First-principles data

At the r²SCAN+rVV10 level, triclinic Pb15NiS48 [P1] shows a ΔH_f of -0.2 eV/atom.

According to HSE06, trigonal LiSr17Cu18P18 [P3m1] has a ΔH_f of -0.9 eV/atom.

At the r2SCAN level, Mg7WO8(O2)4 [P1] shows a ΔH_f of -1.9 eV/atom.

According to r²SCANh, triclinic Mg14HgFeSi8O32 [P-1] has a ΔH_f of -2.9 eV/atom.

At the revTPSS level, cubic ScHf6N8 [Fm-3m] shows a ΔH_f of -1.8 eV/atom.

At the r2SCAN level, ZnMnO3 [R-3] shows a ΔH_f of -1.9 eV/atom.

At the r2SCAN level, C11b Zr2Cu shows a ΔH_f of -0.1 eV/atom. When it is measured, the formation enthalpy is -32.85 kJ/mol, or -0.1135 eV/atom (high-temperature calorimetry).

According to r2SCAN, tetragonal Sc2Mg2Ni [I4/mmm] has a ΔH_f of -0.2 eV/atom.